ScAlO3 perovskite in No. 62 was studied in GGA-PBEsol, where its volume equals 9 Å³ per atom. Experimentally, ScAlO3 (Pnma) has a volume of 9.30 Å³/atom (293 K, diffraction). MnNbZn4 in F-43m (on the lattice of TiNbZn4) was studied in PBEsol+DMFT, where its largest lasting moment of a d shell in the paramagnet equals 2.060 μB and its largest instantaneous moment of a d shell equals 2.848 μB. ilmenite ZnSnO3 was studied in HSE, where its volume equals 11 Å³ per atom. InGa3P3Sb in No. 156 was studied in GGA-PBEsol, where its elastic constant C44 equals 30.70 GPa, its Poisson's ratio (Hill average) equals 0.272, its Vickers hardness (empirical estimate) equals 5.421 GPa, its longitudinal speed of sound in a polycrystal equals 4.904 km/s, its transverse speed of sound in a polycrystal equals 2.744 km/s and its elastic Debye temperature equals 317.7 K. Within HSE, Zr5Se6Te4 in No. 164 ((0001) plane strained biaxially by -0.5%) is found to have a calculated band gap of 0.0 eV. Within HSE06+D3, Al4Te4BrClI2 in No. 1 is found to have a mean electron mass of 0.38 electron masses. Within DFT-LDA, YFe2C6 in No. 191 (using the YFe2O6 cell parameters) is found to have a density of states within about 0.2 eV of the Fermi level of 0.684 states/eV per atom, a spin polarisation near the Fermi level of -28.86 % and a largest spin moment on one atom of 1.632 μB. Li2TeCl6 in No. 162 (under uniaxial strain of +4.5% in the [1-100] direction) was studied in r2SCAN+D3(BJ), where its energy relative to the unstrained cell equals 5.283 meV/atom and its uniaxial stress, positive in tension equals 1.648 GPa. Within rev-vdW-DF2, Ti2PtS6 in No. 164 (using the Hf2PtS6 cell parameters) (remark: doubtful: a control may not isolate what it is meant to, or may not be quite as described) is found to have an elastic constant C44 of 10.82 GPa. Within r²SCAN, CaLaAuGa in P4/nmm is found to have a volume of 25 Å³ per atom. Fe3Pd5 in No. 123 (under uniaxial strain of -1.6% in the [100] direction) was studied in r²SCAN, where its density of states within about 0.2 eV of the Fermi level equals 0.570 states/eV per atom, its spin polarisation near the Fermi level equals -55.13 % and its largest spin moment on one atom equals 3.242 μB. Within r2SCAN+D3(BJ), Mo2W2S7Te in No. 156 is found to have an energy of formation of -0.9 eV per atom. Within r²SCAN, Ti4CoCu3 in No. 107 ((001) plane strained biaxially by -0.8%) is found to have a calculated band gap of 0.0 eV. CdZnTe2 in No. 38 was studied in PBEsol+SOC, where its density of states within about 0.2 eV of the Fermi level equals 0.316 states/eV per atom and its mean Fermi velocity equals 5.103 10⁵ m/s. B20 RuGe in P213 was studied in r²SCAN, where its lattice constant a equals 4.857 Å, its density equals 10.07 g/cm³, its mean distance to the nearest neighbour equals 2.451 Å, its shortest distance from Ru to its first shell of neighbours equals 2.451 Å and its longest distance from Ru to its first shell of neighbours equals 2.974 Å. Experiment gives it a = 4.85 Å (cubic). Within r2SCAN+SOC, BaLa5S8 in I-4 is found to have a density of states within about 0.4 eV of the Fermi level of 0.618 states/eV per atom.